First-principles data

In experiments on SrGeO3 (Pm-3m), the band gap is 2.7 eV (cubic perovskite). perovskite SrGeO3 was studied in HISS, where its calculated Eg equals 3.39 eV.
tetragonal Ni4Ir (I4/m) was studied in DFT (r2SCAN), where its calculated Eg equals 0.00 eV.
orthorhombic Ni5Cu5Mn2 (Pmc21) (2 + 2 superlattice) was studied in DFT-PBEsol, where its calculated Eg equals 0.00 eV.
Within PBEsol+DMFT, FeCoRuGe (F-43m) (1 + 1 superlattice) is found to have a calculated Eg of 0.00 eV.
Within hybrid DFT (HSE06), orthorhombic ordered Sc0.5In0.5N (Pmn21) (2 + 2 superlattice) is found to have a calculated Eg of 2.51 eV.
KNaCu2Te2 (P-3m1) was studied in LC-ωPBE, where its calculated Eg equals 6.32 eV.
In the lab, Cd0.5Ca0.5O (alloy, Fm-3m) shows an optical gap of 2.83 eV. Within GW (G0W0 from r2SCAN), CaCdO2 (P4/nmm) (2 + 2 superlattice) is found to have a calculated Eg of 2.47 eV.
orthorhombic MnLi2Cl4 (Cmmm) was studied in hybrid DFT (HSE06), where its calculated Eg equals 4.70 eV.
orthorhombic RuAlTi (Pmmm) (1 + 1 superlattice) was studied in hybrid DFT (HSE06), where its calculated Eg equals 0.00 eV.
TiPd2 (I4/mmm) was studied in DFT (r2SCAN), where its calculated Eg equals 0.00 eV.
orthorhombic Eu2Ca2As2O (Cmm2) (2 + 2 superlattice) was studied in HSE12s (remark: doubtful), where its calculated Eg equals 1.23 eV.
tetragonal Sr2OTe (P4/nmm) was studied in WC, where its calculated Eg equals 1.87 eV.
Measurements on ZrSi2 (Cmcm) find a band gap of 0 eV (metallic, no gap). Within TASK, C49 ZrSi2 is found to have a calculated Eg of 0.00 eV.
Experiment gives AlAu2 (phase not stated) a band gap of 0 eV (metallic, no gap). Within DFT (LDA), orthorhombic AlAu2 (Pnma) is found to have a calculated Eg of 0.00 eV.
In the lab, VC0.5 (alloy, orthorhombic, Pbcn) shows a band gap of 0 eV (a metal, no gap). Within hybrid DFT (HSE06), trigonal CV2 (P-3m1) is found to have a calculated Eg of 0.00 eV.
In the lab, ZnYAsO (P4/nmm) shows a band gap of 1.9 eV (optical). Within hybrid DFT (HSE06), tetragonal ZnYAsO (P4/nmm) is found to have a calculated Eg of 1.84 eV.
Within hybrid DFT (HSE06), La2AgAuO4 (P-1) (1 + 1 superlattice) is found to have a calculated Eg of 2.99 eV.
hexagonal MoCrMg2N4 (P-6m2) (1 + 1 superlattice) was studied in DFT (LDA), where its calculated Eg equals 0.00 eV.
tetragonal Ir2ScGe (I4/mmm) was studied in DFT-PBEsol, where its calculated Eg equals 0.00 eV.
Within SCAN, trigonal PtPdTe2 (P-3m1) (1 + 1 superlattice) is found to have a calculated Eg of 0.00 eV.
monoclinic Al2TeSSe (Cc) was studied in sX-LDA, where its calculated Eg equals 2.90 eV.
orthorhombic TiTa (Pmma) (2 + 2 superlattice) was studied in DFT-PBEsol, where its calculated Eg equals 0.00 eV.
Within TM, tetragonal In2AuCuPt4 (P4/mmm) (1 + 1 superlattice) is found to have a calculated Eg of 0.00 eV.
Within HSE06+D3, a 2D sheet of Te2Se is found to have a calculated Eg of 1.14 eV.
Within hybrid DFT (HSE06), RuSi2 (P4/mmm) is found to have a calculated Eg of 0.00 eV.
Within hybrid DFT (HSE06), trigonal Ag2YbLiP2 (P-3m1) is found to have a calculated Eg of 0.00 eV.
Within r2SCAN+SOC, Au4AgIn (Cmmm) is found to have a calculated Eg of 0.00 eV.
tetragonal ordered Ta0.5Nb0.5Mo4 (P4/m) (1 + 1 superlattice) was studied in DFT (LDA), where its calculated Eg equals 0.00 eV.
Within hybrid DFT (HSE06), monoclinic NbTaY2O8 (P2/c) (2 + 2 superlattice) is found to have a calculated Eg of 5.31 eV.
Within r2SCAN+SOC, rhombohedral SmLiTe2 (R-3m) is found to have a calculated Eg of 0.00 eV.
monoclinic SnAu2Ag2GeO4 (C2) (1 + 1 superlattice) was studied in TASK, where its calculated Eg equals 1.68 eV.
Experiment gives ZrBaO3 (Pm-3m) a band gap of 5.3 eV (cubic perovskite). cubic ZrBaO3 was studied in hybrid DFT (HSE06), where its calculated Eg equals 4.71 eV.